PBE+D3 run on GaTe (gallium monotelluride), 2D slab finished: CBM depth below vacuum = 3.40 eV
DFT-r2SCAN run on InGaN₂ (space group P3m1) finished: V/N = 13.5 Å³ per atom
DFT (LDA) run on Ti₂MoCu₃ (space group P3m1) finished: calculated density = 7.980 g/cm^3, mean nearest-neighbour distance = 2.586 angstrom, unit-cell parameter a = 2.624 angstrom, c lattice constant = 13.34 angstrom, average nearest-neighbor distance at the 12-coordinate Mo site = 2.704 angstrom
PET-OMat-S (machine-learned potential) run on low cristobalite (silicon(IV) oxide) finished: V/N = 15.3 Å³ per atom [experimental value: volume = 14.35 Å³/atom (diffraction)]
r²SCAN+rVV10 run on 2H-MoTe2 (space group P63/mmc), +0.5% uniaxial strain along [11-20] finished: c lattice constant = 14.19 angstrom, calculated density = 7.518 g/cm^3, mean nearest-neighbour distance = 2.723 angstrom, minimum distance from Te to its nearest neighbors = 2.723 angstrom, maximum distance from Te to its first-shell neighbors = 2.727 angstrom, average strain perpendicular to the loading direction = -0.114 % [experimental value: unstrained MoTe2 (hexagonal, P63/mmc): density = 7.7 g/cm³ (298 K); unstrained MoTe2 (P63/mmc): a = 3.52, c = 13.91 Å (single crystal, 100 K, single-crystal X-ray diffraction)]
DFT-PBE run on TiGeO₄ (space group Cmmm), (001) in-plane biaxial strain of -0.8% finished: maximum distance from Ti to its first-shell neighbors = 1.994 angstrom, perpendicular strain ε⊥ along the (001) normal = 0.482 %
PBE+D3(BJ) run on ZrTiCl₈ (space group P2) (remark: without LO-TO splitting) finished: highest-frequency Γ mode without LO–TO splitting = 440 cm-1
PET-OMAD-S+D3(BJ) (machine-learned potential) run on YSc₅GaN₇ (space group Cm) finished: lowest zone-centre optic mode frequency (negative when imaginary) = 109.7 cm-1
DFT-r2SCAN run on Ta₄WTi₂C₇ (space group Cm), (001) in-plane biaxial strain of -0.8% finished: V/N = 10.7 Å³ per atom
DFT-r2SCAN run on CdSbS₂Br (space group C2/m) (remark: without LO-TO splitting) finished: highest-frequency Γ mode without LO–TO splitting = 325 cm-1
DFT-PBEsol run on MgZn₂O₃ (space group P3m1), (0001) in-plane biaxial strain of +2.4% finished: perpendicular strain ε⊥ along the (0001) normal = -2.905 %
PET-OMAD-S (machine-learned potential) run on Ga3AlAs4 (space group Pm), +1% biaxial strain in the (001) plane finished: V/N = 23.1 Å³ per atom
DFT-PBEsol run on ZrTiSi₄ (space group Amm2), -1% [010] uniaxial strain finished: theoretical E_gap = 0.00 eV
r²SCAN+rVV10 run on Sc₂Se₃ (scandium sesquiselenide) (space group R3̄m) finished: V/N = 24.2 Å³ per atom
DFT-PBE run on DyNi₂As₄ (space group Fddd) finished: unit-cell parameter a = 5.587 angstrom, b-axis lattice constant = 8.999 angstrom, c lattice constant = 21.62 angstrom
WC run on hexagonal InGaO3 (space group P63/mmc) finished: theoretical Eg^dir = 1.897 eV [experimental value: InGaO3 (β-Ga2O3 type, C2/m): band gap = 3.3 eV (approximate)]